First-principles data

intermetallic Ca2Au3Al (space group Fmmm)
functional: r²SCAN
V/N: 22.3 Å³ per atom

Bi2AsTe (space group R-3m)
functional: r2SCAN+rVV10
V/N: 29.6 Å³ per atom

intermetallic Ca3AuAl3 (space group C2/m)
functional: r²SCAN
V/N: 25.4 Å³ per atom

palladium gallium arsenide (Pd5GaAs) (space group P4/mmm)
functional: r²SCAN
V/N: 15.4 Å³ per atom

magnesium manganese uranium oxide (MgMnUO6) (space group P4_2nm)
functional: r2SCAN+U
V/N: 11.4 Å³ per atom

Nd3TaO7 (space group Cmcm)
functional: r²SCAN
V/N: 14.6 Å³ per atom
lab value: Nd3TaO7 (C2221): volume 14.38 Å³/atom (298 K, diffraction)

B2Cl4 (space group Pbca)
functional: r2SCAN+rVV10
V/N: 22.9 Å³ per atom

Ba6SrCa (space group Amm2)
functional: r²SCAN
V/N: 62.2 Å³ per atom

Ba2IBrF2 (space group P4mm)
functional: r2SCAN+rVV10
V/N: 27.0 Å³ per atom

copper nickel oxide (CuNiO2) (space group P6_3/mmc)
functional: r2SCAN+U
V/N: 10.6 Å³ per atom

intermetallic Fe3Co (space group C2/m)
functional: r²SCAN
V/N: 11.5 Å³ per atom

LiCe2In3 (space group P63/mmc)
functional: r²SCAN
V/N: 25.3 Å³ per atom